Computed values

At the LDA level, RuW (Cmmm) (on the lattice of WMo) (remark: without LO-TO splitting) shows a highest Γ-point phonon frequency of 178 cm^-1.

At the MACE-MPA-0 (machine-learned potential) level, TiHfN2O (Cm) (remark: without LO-TO splitting) shows a highest Γ-point phonon frequency of 723 cm^-1.

At the PBEsol level, titanium monocarbide (TiC) (Fm-3m) (on the lattice of HfC) (remark: without LO-TO splitting) shows a highest Γ-point phonon frequency of 324 cm^-1.

According to PET-OMAD-S (machine-learned potential), hexagonal La2O3 (P-3m1) (+6.75% shear strain between [1-100] and [11-20]) (remark: without LO-TO splitting) has a highest Γ-point phonon frequency of 358 cm^-1. Measurements on unstrained La2O3 (P-3m1) find a highest zone-centre phonon of 408 cm⁻¹ (single crystal, Raman spectroscopy).

According to MACE-MPA-0+D3(BJ) (machine-learned potential), MgSnO3 (R32) (remark: without LO-TO splitting) has a highest Γ-point phonon frequency of 656 cm^-1.

According to PBEsol, Al2LaGe2 (P-3m1) (+1.5% biaxial strain in the (0001) plane, other dimensions held) (remark: without LO-TO splitting) has a highest Γ-point phonon frequency of 278 cm^-1.

At the GFN1-xTB (tight binding) level, ordered InP0.6As0.4 (Imm2) (remark: without LO-TO splitting) shows a highest Γ-point phonon frequency of 345 cm^-1.

At the PET-OMat-S (machine-learned potential) level, NiAg2 (Immm) (remark: without LO-TO splitting) shows a highest Γ-point phonon frequency of 185 cm^-1.

According to PET-OMat-S (machine-learned potential), hcp cobalt (+0.8% biaxial strain in the (0001) plane) (remark: without LO-TO splitting) has a highest Γ-point phonon frequency of 265 cm^-1.

According to LDA, zinc-blende cadmium telluride (F-43m) (-3% uniaxial strain along [111]) (remark: without LO-TO splitting) has a highest Γ-point phonon frequency of 158 cm^-1. As measured, unstrained CdTe (F-43m) has a highest zone-centre phonon of 141 cm⁻¹ (Raman scattering).

At the PET-MAD-S 1.6+D3(BJ) (machine-learned potential) level, MoWS3Te (P3m1) (remark: without LO-TO splitting) shows a highest Γ-point phonon frequency of 433 cm^-1.

According to PBE, rock-salt magnesia (+1.5% uniaxial strain along [110]) (remark: without LO-TO splitting) has a highest Γ-point phonon frequency of 390 cm^-1. As measured, unstrained MgO (rocksalt, Fm-3m) has a highest zone-centre phonon of 396 cm⁻¹ (single crystal, 300 K, infrared spectroscopic ellipsometry).

At the SevenNet-l3i5 (machine-learned potential) level, AlZr4N3 (P6_3/mmc) (remark: without LO-TO splitting) shows a highest Γ-point phonon frequency of 463 cm^-1.

At the r2SCAN level, HgCaOS (P6_3mc) (+0.8% biaxial strain in the (0001) plane) (remark: without LO-TO splitting) shows a highest Γ-point phonon frequency of 523 cm^-1.

According to PBEsol, InSc2YN4 (I4/mmm) (remark: without LO-TO splitting) has a highest Γ-point phonon frequency of 538 cm^-1.

At the PBEsol level, chalcopyrite magnesium silicon phosphide (I-42d) (+1.6% uniaxial strain along [001]) (remark: without LO-TO splitting) shows a highest Γ-point phonon frequency of 476 cm^-1.

According to MACE-MPA-0 (machine-learned potential), ScInCu2O4 (P-3m1) (on the lattice of Cu2InAlO4) (remark: without LO-TO splitting) has a highest Γ-point phonon frequency of 763 cm^-1.

According to PET-MAD-S 1.6+D3(BJ) (machine-learned potential), SnPbK2ICl5 (Pmmm) (remark: without LO-TO splitting) has a highest Γ-point phonon frequency of 266 cm^-1.

At the PET-OMat-S (machine-learned potential) level, PbSiC2 (P3m1) (-0.5% biaxial strain in the (10-10) plane) (remark: without LO-TO splitting) shows a highest Γ-point phonon frequency of 780 cm^-1.

At the PET-OMat-S (machine-learned potential) level, Co2K3Cl7 (I4/mmm) (remark: without LO-TO splitting) shows a highest Γ-point phonon frequency of 241 cm^-1.

At the LDA level, a two-dimensional (2D) nanosheet of TiSSe (remark: without LO-TO splitting) shows a highest Γ-point phonon frequency of 378 cm^-1.

At the MACE-MPA-0 (machine-learned potential) level, Al2FeLaO6 (R32) (remark: not the ground state; without LO-TO splitting) shows a highest Γ-point phonon frequency of 722 cm^-1.

According to RPBE, ordered GaP0.5As0.5 (P-4m2) (on the lattice of In2PAs) (remark: without LO-TO splitting) has a highest Γ-point phonon frequency of 231 cm^-1.

According to RPBE, TiSc3N4 (Pm-3m) (remark: without LO-TO splitting) has a highest Γ-point phonon frequency of 542 cm^-1.

According to PBE, ordered W0.5Mo0.5 (Cmme) (+2% biaxial strain in the (010) plane, other dimensions held) (remark: without LO-TO splitting) has a highest Γ-point phonon frequency of 223 cm^-1.

According to LDA, ordered AlAs0.5Sb0.5 (R3m) (remark: without LO-TO splitting) has a highest Γ-point phonon frequency of 361 cm^-1.

According to LDA, a sheet of HfSSe (+0.75% biaxial strain in its plane) (remark: without LO-TO splitting) has a highest Γ-point phonon frequency of 309 cm^-1.

According to PBE, LiRu6P4 (P-6m2) (remark: without LO-TO splitting) has a highest Γ-point phonon frequency of 420 cm^-1.

According to PET-MAD-S 1.6 (machine-learned potential), InY2As3 (P-6m2) (remark: without LO-TO splitting) has a highest Γ-point phonon frequency of 215 cm^-1.

According to PBE, CaF2 (Fm-3m) (remark: without LO-TO splitting) has a highest Γ-point phonon frequency of 310 cm^-1. When it is measured, the highest zone-centre phonon is 320 cm⁻¹ (fluorite, Raman spectroscopy).

At the PBE level, AlGa2SbAs2 (Pm) (remark: without LO-TO splitting) shows a highest Γ-point phonon frequency of 344 cm^-1.

According to MACE-MPA-0 (machine-learned potential), Ni3Ag3Ga2 (Pmmm) (remark: without LO-TO splitting) has a highest Γ-point phonon frequency of 208 cm^-1.